With PBE+D3, we obtain for Mg2HgZnTe4 (Cm) a directionally averaged hole effective mass (harmonic mean) of 0.309 m_e.
With DFT (PBE), we obtain for HfWO5 (Pmn2_1) a density ρ of 7.223 g/cm^3, an average nearest-neighbor distance ⟨dNN⟩ of 1.903 Å, a cell parameter a of 3.861 Å, a lattice parameter b of 3.947 Å, a c lattice constant of 13.35 Å and a d_avg (Hf site to first-shell neighbours) of 1.984 Å.
Calculations on InAl2GaS6 (R3) with revPBE yield a directionally averaged hole effective mass (harmonic mean) of 0.639 m_e.
Calculations on a nanosheet of W4S3O5 with DFT (PBEsol) yield a lowest zone-centre optic mode frequency (negative when imaginary) of 152.1 cm^-1.
With DFT-LDA, we obtain for fcc Co (+0.5% [111] uniaxial strain) a V/N of 10.0 Å³ per atom. Measurements on unstrained Co (Fm-3m) find a volume of 11.17 Å³/atom (diffraction).
With DFT (r2SCAN), we obtain for As2O3 (P4_2/mcm) (remark: doubtful) a density of states within about 0.2 eV of the Fermi energy of 0.089 states/eV per atom.
Calculations on Hg2STe (P-4m2) with DFT (PBEsol) (remark: doubtful) yield a polycrystalline shear modulus in the Voigt-Reuss-Hill approximation of 11.94 GPa, an E_VRH of 33.16 GPa, a C11 of 73.62 GPa, a C12 of 31.69 GPa, a C13 of 43.62 GPa and a C33 of 59.56 GPa.
Calculations on Ta2W (Fmmm) (+0.75% uniaxial strain along [100]) with PBEsol+SOC yield a density of states within about 0.2 eV of the Fermi energy of 0.927 states/eV per atom and a mean Fermi velocity ⟨vF⟩ of 5.483 10⁵ m/s.